Simulation summary

Q: What does rSCAN give for Ga4P3N (Cm) ((010)-plane biaxial strain: +2.4%)?
A: The energy relative to the unstrained cell is 14.07 meV/atom and the mean in-plane stress, positive in tension is 5.057 GPa.

Task: estimate the GW (G0W0 from PBE) result for CsGeBr2I (Amm2).
Answer: calculated band gap 1.6 eV

Q: What does optB88-vdW give for Ni3Zn (Pm-3m) (with the lattice vectors of Ni3Si)?
A: The density of states within about 0.2 eV of the Fermi level is 1.003 states/eV per atom, the mean Fermi velocity is 2.553 10⁵ m/s, the spin polarisation near the Fermi level is -34.48 % and the largest spin moment on one atom is 0.411 μB.

Q: What does PBEsol give for Pb3Zn2SeTe4 (C2/m) (+0.8% uniaxial strain along [100])?
A: The energy relative to the unstrained cell is 0.068 meV/atom and the uniaxial stress, positive in tension is 0.091 GPa.

Q: What does BLYP give for Sn2PbSi (P-4m2) (remark: doubtful)?
A: The density of states within about 0.2 eV of the Fermi level is 0.186 states/eV per atom.

Q: What does PBE give for Y2Sc2AlIn3N8 (P2) (uniaxial [001] strain of +1.5%)?
A: The longest distance from Sc to its first shell of neighbours is 2.343 Å and the mean transverse strain is -0.329 %.

Q: What does PBEsol give for Cd2SeTe (P-4m2)?
A: The energy relative to the R-3m structure is -106.6 meV/atom.

Task: estimate the PBEsol result for ZnSiO3 (Ibam) (uniaxial [100] strain of -0.75%).
Answer: mean electron effective mass 0.46 m_e

Task: estimate the BLYP result for HfSn3S8 (R-3m) (remark: without LO-TO splitting).
Answer: highest zone-center phonon frequency 312 cm-1

Q: What does HSE06 give for a sheet of MoS2?
A: The ionization energy is 6.3 eV.

Task: estimate the GFN1-xTB (tight binding) result for GaAlPAs (R3m) ((11-20)-plane biaxial strain: -1%).
Answer: volume 22 Å³/atom

Q: What does CHGNet 0.3.0 (machine-learned potential) give for Li3Ti8O16 (P-4m2) (uniaxial [001] strain of -1.5%)?
A: The energy relative to the unstrained cell is 0.452 meV/atom and the uniaxial stress, positive in tension is -0.893 GPa.

Q: What does PBE give for NbAs2 (I4/mmm) (on the lattice of NbSi2)?
A: The lowest optical phonon at the zone centre (negative if imaginary) is 209.5 cm⁻¹.

Q: What does PBEsol give for Ge3Si (R3m) (applied [0001]–[11-20] shear of +3.6%) (remark: without LO-TO splitting)?
A: The highest zone-center phonon frequency is 398 cm-1.

Q: What does CHGNet 0.3.0 (machine-learned potential) give for BaPbLaPO6 (F-43m) ((001)-plane biaxial strain: +1%)?
A: The energy relative to the unstrained cell is 1.926 meV/atom and the mean in-plane stress, positive in tension is 2.185 GPa.

Task: estimate the PET-OMat-S (machine-learned potential) result for Hg6SSe4Te (P3m1) (remark: without LO-TO splitting).
Answer: highest zone-center phonon frequency 226 cm-1

Task: estimate the PBE result for Ge2Si (C2/m) (at 8 GPa).
Answer: calculated band gap 0.4 eV

Q: What does SevenNet-l3i5+D3(BJ) (machine-learned potential) give for CaZrO3 (P3m1) (+2% biaxial strain in the (0001) plane)?
A: The lowest optical phonon at the zone centre (negative if imaginary) is 158.9 cm⁻¹.

Task: estimate the r2SCAN+D3(BJ) result for Rb (Im-3m).
Answer: volume 92 Å³/atom
Experiment gives Rb (Im-3m) a volume of 88.70 Å³/atom (90 K, diffraction).

Q: What does GFN1-xTB (tight binding) give for AlGa3N4 (P3m1) (uniaxial [11-20] strain of -2.25%) (remark: without LO-TO splitting)?
A: The highest zone-center phonon frequency is 525 cm-1.

Q: What does revPBE give for SrMnPb2 (P4/nmm)?
A: The net magnetic moment is 0.0 μB/atom.

Task: estimate the PBE+U result for Ca3CoGe5O14 (P321).
Answer: lattice constant a 8.129 Å and lattice constant c 5.119 Å

Task: estimate the SevenNet-0 (machine-learned potential) result for Ir2Se3 (Pbcn) (+3% (001) biaxial strain, out-of-plane dimension fixed).
Answer: energy relative to the unstrained cell 32.67 meV/atom and mean in-plane stress, positive in tension 8.713 GPa

Task: estimate the HSE06 result for H-LaBO3 (P21/m) (-2% uniaxial strain along [001]).
Answer: calculated smallest direct gap 6.478 eV